Simulation summary

bismuth nickel oxide BiNiO$_{4}$ [I4$_{1}$md], (100) face | r2SCAN+U (remark: with the H2O split) | H$_{2}$O adsorption energy at a metal or metalloid cation site: -1.42 eV | CO adsorption energy minus H$_{2}$O adsorption energy on a metal/metalloid cation: 1.07 eV
matlockite-type BaBrF [P4/nmm] | r2SCAN+rVV10 | net magnetization: 0.00 μ_B/atom
perovskite GdNiO$_{3}$ [Pnma] | DFT (r2SCAN) (remark: the magnetic order is undecided) | net magnetization: 1.60 μ_B/atom [observed: saturation moment per atom = 1.5 μB (powder, in a saturating field, 2 K, magnetization to 14 T)]
Ca7Ge3O2 [Cmmm] | DFT (r2SCAN) | E$_{f}$: -1.46 eV per atom
barium strontium calcium oxide Ba$_{7}$Sr$_{8}$CaO$_{16}$ [R$\bar{3}$m] | r2SCAN0 | computed energy band gap: 4.93 eV
Ta-Nb compound Ta$_{2}$Nb [P$\bar{3}$m1], (11$\bar{2}$0) face | DFT (r2SCAN) | work function φ: 4.75 eV
TaW2Si6 [C222] | DFT (r2SCAN) | V/N: 13.7 Å³ per atom
zinc zirconium nitride ZnZr$_{4}$N$_{3}$ [P6$_{3}$/mmc], (10$\bar{1}$2) face | DFT (r2SCAN) | work function φ: 3.01 eV
Y3Ru2Au [P4/mmm] | hybrid DFT (HSE06) | computed energy band gap: 0.00 eV
LaAu2Si2 [I4/mmm] | DFT (r2SCAN) | E$_{f}$: -0.69 eV per atom
magnesium scandium telluride MgSc$_{2}$Te$_{4}$ [Fd$\bar{3}$m] | HSEsol | E$_{f}$: -1.33 eV per atom
CuTi6N4 [Cmcm] | DFT (r2SCAN) | E$_{f}$: -1.52 eV per atom
bismuth gallium oxide BiGaO$_{4}$ [Cmmm], (311) face | DFT (r2SCAN) | ionization potential: 6.00 eV
Ta-Al compound Ta$_{3}$Al [Pm$\bar{3}$n], (210) face | r2SCAN+rVV10 | specific surface energy: 2.67 J m-2
Na$_{6}$Sr$_{18}$ScRu$_{5}$O$_{36}$ [P$\bar{3}$] | hybrid DFT (HSE06) | computed energy band gap: 0.00 eV
nickel gallium boride Ni$_{21}$Ga$_{2}$B$_{6}$ [Fm$\bar{3}$m] | DFT (r2SCAN) (remark: the magnetic order is undecided) | net magnetization: 0.07 μ_B/atom
Sc2CO [R-3m], (10-14) surface | r2SCAN+rVV10 | specific surface energy: 1.50 J m-2
barium indium aluminum telluride BaInAlTe$_{4}$ [I222] | G0W0 with the Wannier-Mott model (from r2SCAN) (remark: estimated for the indirect exciton, with the direct one at 2.47 eV, and with the binding by the Wannier-Mott model) | computed G0W0+BSE optical gap: 2.26 eV
erbium rhodium phosphide ErRhP [Pnma] | DFT (r2SCAN) (remark: 4f levels left out) | computed energy band gap: 0.00 eV
ScHf2N3 [P-3m1], (10-12) surface | the study of adsorption in HSE06+D4 (starting from r2SCAN's structures) | HSE06-D4 E$_{ad}$ of H: -0.64 eV
In5Te6 [C2/m] | r2SCAN+rVV10 | equilibrium crystal shape (ECS) elongation: 1 | flatness of the equilibrium crystal habit: 1.073 | relative area of the most exposed facet family in the Wulff construction: 33 % | weighted surface energy of the Wulff shape: 0.39 J m-2 | 5 nm particle formation energy: -0.309 eV per atom | sphericity Ψ of the equilibrium particle shape: 0.93
NiIn8As7S32 [C2] | r2SCAN+rVV10 | G: 11 GPa | Young's modulus E: 29 GPa
Ca-Rh-Zn compound Ca$_{2}$RhZn$_{6}$ [P$\bar{3}$m1], (0001) face | DFT (r2SCAN) | specific surface energy: 0.98 J m-2
La3Pt4Al7 [C2/m], (10-1) surface | r2SCAN+rVV10 | specific surface energy: 1.42 J m-2